Task: estimate the r²SCAN result for the (001) surface of Ni3O(OH)4 (Pnma).
Answer: surface energy σ 0.37 J m-2

Q: What does r2SCAN+rVV10 give for ordered Mg0.25Cd0.75Se (I-42m, tetragonal) (temperature: 300)?
A: The κL along c at room temperature (r2SCAN-BTE) is 4.28 W m⁻¹ K⁻¹.

Q: What does r²SCAN give for Li1 P1 S4 Zn1 (I-4, tetragonal)?
A: The atomic volume is 21.4 Å3/atom.
In experiments on it, the volume is 20.96 Å³/atom (diffraction).

Q: What does r²SCAN give for Co4 Ga3 Ti1 (I4/mmm, tetragonal)?
A: The bulk modulus B is 178 GPa.

Task: estimate the PBEsol with the coupling to phonons result for N1 Ti1 V1 (P4/nmm, tetragonal).
Answer: electronic heat capacity coefficient γel 3.76 mJ/(mol K²)

Q: What does r2SCAN+rVV10, harmonic give for Ge1 I2 (R-3m, rhombohedral)?
A: The r2SCAN-calculated lowest optical vibrational frequency at Γ (minus sign for imaginary modes) is 63 1/cm, the highest optical phonon frequency at the Gamma point calculated with r2SCAN without LO/TO splitting is 176 1/cm, the min. cell-doubling phonon freq. (r2SCAN, imaginary as negative) is 17 1/cm, the frequency of the leading phonon instability in r²SCAN (negative, 0 if no mode is unstable) is 0 1/cm, the max. phonon freq. (r2SCAN) is 188 1/cm and the r²SCAN mean phonon frequency is 81 1/cm.

Task: estimate the r2SCAN+rVV10 result for Cd1 Cu2 Ge1 S2 Te2 (C2, monoclinic).
Answer: lattice thermal conductivity along the a axis at room temperature from the Boltzmann transport equation with r2SCAN 3.95 W m⁻¹ K⁻¹, lattice thermal conductivity along the b axis at room temperature (BTE, r2SCAN) 4.15 W m⁻¹ K⁻¹, κL along c at room temperature (r2SCAN-BTE) 4.16 W m⁻¹ K⁻¹, phonon mean free path at which the normalized cumulative κL reaches 0.5 (BTE with r2SCAN, T = 300 K) 135.1 nm, isotropic average of the lattice thermal conductivity tensor at room temperature without isotopic disorder (phonon Boltzmann equation, r2SCAN meta-GGA) 4.04 W m⁻¹ K⁻¹ and four-phonon scattering fraction for heat-carrying modes at room temperature from the Boltzmann transport equation with r2SCAN 13.4 %

Task: estimate the r2SCAN+rVV10 result for Br2 I2 Ta1 (Immm, orthorhombic).
Answer: lattice thermal conductivity along the a axis at room temperature from the Boltzmann transport equation with r2SCAN 3.85 W m⁻¹ K⁻¹, lattice thermal conductivity along the b axis at room temperature (BTE, r2SCAN) 0.75 W m⁻¹ K⁻¹, κL along c at room temperature (r2SCAN-BTE) 0.56 W m⁻¹ K⁻¹, phonon mean free path at which the normalized cumulative κL reaches 0.5 (BTE with r2SCAN, T = 300 K) 20.6 nm, isotropic average of the lattice thermal conductivity tensor at room temperature without isotopic disorder (phonon Boltzmann equation, r2SCAN meta-GGA) 1.73 W m⁻¹ K⁻¹ and four-phonon scattering fraction for heat-carrying modes at room temperature from the Boltzmann transport equation with r2SCAN 18.5 %

Task: estimate the r²SCAN result for B2 ScCd (Pm-3m, cubic).
Answer: ρ 5.98 g/cm³, energy relative to competing phases -66 meV per atom and total DOS at the Fermi energy 0.80 per eV per atom

Task: estimate the HSE result for HoN (Fm-3m) (remark: 4f levels left out).
Answer: calculated band-gap energy 0.89 eV
In experiments on HoN (Fm-3m), the smallest direct gap is 1.48 eV (film, optical spectroscopy).

Task: estimate the G0W0 from PBEsol result for Nb3 Ti5 (P4/mmm, tetragonal) (start: PBEsol).
Answer: inelastic lifetime τ of 2 eV electrons from PBEsol-based G0W0 3.8 fs, hot-electron inelastic scattering length at 2 eV by G0W0 starting from PBEsol 1.5 nm, hole lifetime at 2 eV (G0W0 on PBEsol) 2.6 fs, hole inelastic mean free path at 2 eV (G0W0 on top of PBEsol) 0.8 nm and hot-electron inelastic scattering length at 5 eV by G0W0 starting from PBEsol 0.5 nm

Q: What does r²SCAN give for the (001) Ge2 Rh1 Y1 surface (Immm, orthorhombic)?
A: The surface energy σ is 1.30 J m-2.

Q: What does r2SCAN, at 300 K with vibrations give for Ag2 Ge1 S3 (P21/c, monoclinic)?
A: The vibrationally corrected r²SCAN volume at room temperature is 22.70 Å3/atom.
In experiments on Ag2 Ge1 S3 (Cmc21), the volume is 22.06 Å³/atom (diffraction).

Task: estimate the HSE result for AgMg2InSe4 (Pmn21).
Answer: calculated band-gap energy 2.23 eV

Task: estimate the r²SCAN result for the (11-20) Ga1 In1 O4 Zn1 surface (R3m, rhombohedral).
Answer: ionization potential 6.26 eV

Task: estimate the r²SCAN result for CrSi (P213).
Answer: atomic volume 12.3 Å3/atom
In experiments on it, the volume is 12.33 Å³/atom (diffraction).

Q: What does r2SCAN+rVV10 give for the (001) Al1 Cl4 Cu1 surface (P-42c, tetragonal)?
A: The surface energy σ is 0.27 J m-2.

Q: What does r2SCAN+rVV10 give for Ba2In2O5 (Ima2)?
A: The shear modulus G is 43 GPa and the Young's modulus is 113 GPa.

Q: What does HSE06 with spin-orbit coupling where it matters, at 300 K give for Ba1 Be2 O4 Zn1 (P-62c, hexagonal) (carriers: electrons)?
A: The conduction-band DOS effective mass from HSE06 is 0.58 mₑ.

Task: estimate the Boltzmann equation in the hybrid HSE06, with Cd's mass set to 40.1 result for Cd1 O10 P2 V2 (Fdd2, orthorhombic) (temperature: 300, grain: 50, mass of: Cd, mass: 40.1) (remark: without scattering by spins).
Answer: orientationally averaged κph at room temperature from the BTE with HSE06 force constants and an artificial mass for one element 1.74 W m⁻¹ K⁻¹, largest eigenvalue of the κl tensor at room temperature (Peierls–Boltzmann equation, HSE06, mass of one species rescaled) 2.40 W m⁻¹ K⁻¹, lattice thermal conductivity along the least conductive direction at room temperature (BTE, HSE06, atomic mass of one element changed) 1.41 W m⁻¹ K⁻¹, ratio of maximum to minimum directional lattice thermal conductivity at room temperature from the Boltzmann transport equation with HSE06 and a modified atomic mass for one element 1.70, average κL without isotope scattering at room temperature (HSE06 BTE, one element's mass modified) 1.74 W m⁻¹ K⁻¹ and a-axis lattice thermal conductivity at room temperature (BTE, HSE06, atomic mass of one element modified) 1.41 W m⁻¹ K⁻¹

Q: What does r2SCAN0 give for fergusonite DyNbO4?
A: The ε(0) is 18.3.
In experiments on it, the static permittivity is 17.8 (ceramic, microwave frequency (GHz)).

Task: estimate the r²SCAN result for Ag1 La1 O1 Se1 (P4/nmm, tetragonal).
Answer: κL along the highest-κ direction at room temperature (r2SCAN, BTE) 2.34 W m⁻¹ K⁻¹

Task: estimate the DD-r2SCANH with spin-orbit coupling result for Cu1 In1 Mg1 Te3 (Cm, monoclinic).
Answer: calculated band-gap energy 1.38 eV

Q: What does r2SCANh give for Rb2TeS4 (P21/c)?
A: The ε(0) is 7.3.

Q: What does r2SCANh give for ordered Zr0.75Ti0.25SnO3 (Pm, monoclinic)?
A: The enthalpy of formation is -2.61 eV per atom.

Task: estimate the r²SCAN result for Os1 Sc6 Te2 (P-62m, hexagonal).
Answer: enthalpy of formation -0.78 eV per atom

Q: What does r2SCAN+rVV10 give for CuGa3As2Se2 (P-4m2)?
A: The shear modulus G is 38 GPa and the Young's modulus is 98 GPa.

Q: What does r2SCAN, of the electrons alone, at long wavelengths give for Mo1 O6 Sc2 (P321, trigonal)?
A: The birefringence is 0.093 and the optical refractive index is 2.321.

Q: What does r²SCAN give for the (111) Hf3 Si4 Zr2 surface (P41212, tetragonal)?
A: The surface energy σ is 2.16 J m-2.

Q: What does r²SCAN give for ThZn3 (P63/mmc)?
A: The atomic volume is 19.9 Å3/atom.

Q: What does vdW-DF-cx give for TiTe5 (Cmcm)?
A: The enthalpy of formation is -0.36 eV per atom.

Q: What does r²SCAN give for the (221) Be2 Tl1 Zr2 surface (P4/mbm, tetragonal)?
A: The surface energy σ is 2.00 J m-2.